{"compound": "(110)-oriented Al4 Be2 Ge1 N8 Si1 surface", "space_group": "P1", "method": "r²SCAN", "remark": "may be polar", "surface energy [J m⁻²]": 2.32}
{"compound": "Fe3 Si1 Sn1", "space_group": "R-3m", "method": "r²SCAN", "volume per atom [Å^3/atom]": 14.6}
{"compound": "Ga2 S4 Zn1", "space_group": "P-1", "method": "r²SCAN", "E_f [eV per atom]": -0.79}
{"compound": "Mg6Sb3As", "space_group": "P3m1", "system": "(01-12) surface", "method": "r2SCAN+rVV10", "surface energy [J m⁻²]": 0.54}
{"compound": "Fe2 Ni1 O4", "space_group": "C2/m", "method": "LDA+U", "spin-spiral wavenumber q (generalised Bloch theorem) [° per nm]": 173}
{"compound": "Ni2InGaO5", "space_group": "P21/c", "method": "r2SCAN+U", "E_f [eV per atom]": -1.63}
{"compound": "Be1 Cs1 S3 V1", "space_group": "Pnma", "method": "r²SCAN", "calculated band-gap energy [eV]": 0.63}
{"compound": "Pr2IrPt3", "space_group": "P4332", "method": "r²SCAN", "volume per atom [Å^3/atom]": 19.4}
{"compound": "Ba1 Ni2 O6 Ti1", "space_group": "P-1", "method": "r2SCAN+U", "crystallographic density Dx [g/cm3]": 5.85, "E_compound − E_competing phases [meV/atom]": 36, "density of states at the Fermi energy [per eV per atom]": 0.04}
{"compound": "Fe2NiCu", "space_group": "P4/mmm", "method": "r²SCAN", "net magnetic moment μ [μ_B/atom]": 1.63}
{"compound": "O5 Sc2 Zn2", "space_group": "Pnnm", "method": "r²SCAN", "volume per atom [Å^3/atom]": 11.4}
{"compound": "BiAlO3", "space_group": "Pnma", "method": "optB86b-vdW", "crystallographic density Dx [g/cm3]": 8.61, "E_compound − E_competing phases [meV/atom]": 23, "measured": "BiAlO3 (perovskite, R3c): density = 8.201 g/cm³ (from unit-cell volume)"}
{"compound": "B3 Ru7", "space_group": "P6_3mc", "method": "r²SCAN", "volume per atom [Å^3/atom]": 11.3, "measured": "volume = 11.37 Å³/atom (diffraction)"}
{"compound": "Ge2 Sc5", "space_group": "Pnma", "method": "r²SCAN", "E_f [eV per atom]": -0.64}
{"compound": "Al6B", "space_group": "Cmcm", "method": "r²SCAN", "E_f [eV per atom]": 0.05}
{"compound": "Bi1 O4 Ru1", "space_group": "Pna2_1", "method": "r²SCAN", "E_f [eV per atom]": -1.19}
{"compound": "Cr2 Zn1", "space_group": "P-3m1", "method": "r²SCAN", "E_f [eV per atom]": 0.11}
{"compound": "Ga2 Mg5 O8", "space_group": "P-3m1", "system": "NSP calculation", "method": "r²SCAN", "E_f [eV per atom]": -2.65}
{"compound": "SrCuF4", "space_group": "I4/mcm", "method": "r²SCAN", "net magnetic moment μ [μ_B/atom]": 0.00}
{"compound": "Fe2O(SO4)2·8H2O", "space_group": "P-1", "method": "the RPA on the spins' coupling (on r2SCAN+U's orbitals)", "RPA energy difference ΔE = E(AFM) − E(FM) [meV per magnetic atom]": -184, "superexchange interaction via one bridging anion in the random-phase approximation [meV]": -183.6}
{"compound": "Ag1 F6 Fe1 Rb1", "space_group": "Cccm", "system": "couplings: orders-hse06, transition: Néel, kelvin: 300", "method": "UppASD on a fit to orders in HSE06", "highest magnon frequency at 300 K [THz]": 84.5, "linewidth of the highest spin-wave mode at T = 300 K [THz]": 5.0, "T_N used for spin dynamics [K]": 622}
{"compound": "NiMo2O6", "space_group": "C2/m", "method": "r2SCAN+U", "net magnetic moment μ [μ_B/atom]": 0.00}
{"compound": "Mn2HfSe4", "space_group": "P4122", "method": "r2SCAN+rVV10", "crystallographic density Dx [g/cm3]": 6.06, "E_compound − E_competing phases [meV/atom]": 47, "atomization energy per atom [eV per atom]": 4.64}
{"compound": "Ge3 Mn4 Ru2 Ti3", "space_group": "I4/mmm", "method": "r²SCAN", "crystallographic density Dx [g/cm3]": 7.82, "E_compound − E_competing phases [meV/atom]": 152, "atomization energy per atom [eV per atom]": 4.66, "density of states at the Fermi energy [per eV per atom]": 0.45}